Calculated properties

## Ti12ZnGa3 (P4/mmm), In substituting for Ga (site 2 of 2), 1 in 6
r2SCAN results
a-axis length: 4.030 Å
unit cell dimension c: 16.05 Å
average of the 12 shortest interatomic distances from the doping site: 2.894 Å
ΔV/V (per-atom volumes): 1.454 %

## titanium trisulfide (P2$_{1}$/m)
r2SCAN+D3(BJ) results
a-axis length: 4.976 Å
lattice constant b: 3.398 Å
unit cell dimension c: 8.764 Å
observed: a = 4.973, b = 3.405, c = 8.815 Å (powder XRD at room temperature, on the paper's own axes)

## Pt$_{5}$S$_{3}$Se$_{5}$Te$_{2}$ (P3m1), O$_{\mathrm{S}}$ center (site 3 of 3), 1 in 9
r2SCAN+D3(BJ) results
a-axis length: 3.716 Å
unit cell dimension c: 26.27 Å
average of the 3 shortest interatomic distances from the doping site: 2.257 Å
ΔV/V (per-atom volumes): -0.968 %

## D019 Ir$_{3}$Mo, Zr$_{\mathrm{Ir}}$ center, 5.56% Zr
r2SCAN results
a-axis length: 5.531 Å
unit cell dimension c: 4.421 Å
average of the 12 shortest interatomic distances from the doping site: 2.784 Å
ΔV/V (per-atom volumes): 1.863 %

## barium ruthenium oxide Ba$_{3}$RuO$_{5}$ (Immm)
PBEsol results
a-axis length: 3.824 Å
lattice constant b: 6.083 Å
unit cell dimension c: 12.42 Å
theoretical density: 6.818 g/cm^3
average nearest-neighbor distance ⟨d$_{NN}$⟩: 2.245 Å
Ba–neighbour distance averaged over the 7 closest atoms: 2.736 Å

## titanium dibromide (Cm)
HSE06+D3 results
a-axis length: 5.898 Å
lattice constant b: 3.405 Å
unit cell dimension c: 7.056 Å
theoretical density: 5.068 g/cm^3
average nearest-neighbor distance ⟨d$_{NN}$⟩: 2.584 Å
Br–neighbour distance averaged over the 3 closest atoms: 2.584 Å
observed: TiBr2 (CdI2 type, P-3m1): density 4.66 g/cm³ (X-ray diffraction)

## intermetallic Hf$_{2}$Au$_{8}$Zn (Immm)
r2SCAN results
a-axis length: 4.721 Å
lattice constant b: 6.596 Å
unit cell dimension c: 12.73 Å
theoretical density: 16.73 g/cm^3
average nearest-neighbor distance ⟨d$_{NN}$⟩: 2.702 Å
smallest interatomic separation: 2.538 Å

## cobalt zirconium silicide Co$_{2}$Zr$_{3}$Si$_{4}$ (C2/m), Hf$_{\mathrm{Zr}}$ center (8-fold site), 16.7% Hf
r2SCAN results
a-axis length: 9.938 Å
lattice constant b: 3.864 Å
unit cell dimension c: 7.491 Å
average of the 8 shortest interatomic distances from the doping site: 2.881 Å
ΔV/V (per-atom volumes): -0.408 %

## B2 cobalt monosilicide, Pd$_{\mathrm{Co}}$ center, 1 in 16
r2SCAN results
a-axis length: 2.781 Å
average of the 8 shortest interatomic distances from the doping site: 2.473 Å
ΔV/V (per-atom volumes): 1.872 %

## Y$_{8}$As$_{3}$Te$_{4}$Se (R$\bar{3}$m), Zr$_{\mathrm{Y}}$ center (next to 3 As and 3 Te), 1 in 16
r2SCAN results
a-axis length: 8.364 Å
unit cell dimension c: 21.12 Å
average of the 6 shortest interatomic distances from the doping site: 2.946 Å
ΔV/V (per-atom volumes): -0.928 %

## Sb4Se3Te3 (Cm)
rVV10 results
a-axis length: 7.397 Å
lattice constant b: 4.267 Å
unit cell dimension c: 19.79 Å

## gold tin antimonide AuSn$_{4}$Sb$_{3}$ (Pmn2$_{1}$)
r2SCAN results
a-axis length: 9.233 Å
lattice constant b: 7.973 Å
unit cell dimension c: 7.607 Å